Formula, Space group, Case, Theory, Volume [A^3/atom], experimental value
Sn₅Cu₆, C2/c, -, r2SCAN meta-GGA, 17.6, volume 17.78 Å³/atom (diffraction)
CuPtCo₄, P6̄, -, r2SCAN meta-GGA, 11.8, -
Pt6AgAuZn4, I4/mmm, -, DFT (PBEsol), 14.6, -
Ni₁₀Mg₂As₃P, C2, +1.5% equibiaxial strain in (010), DFT (PBEsol), 12.9, -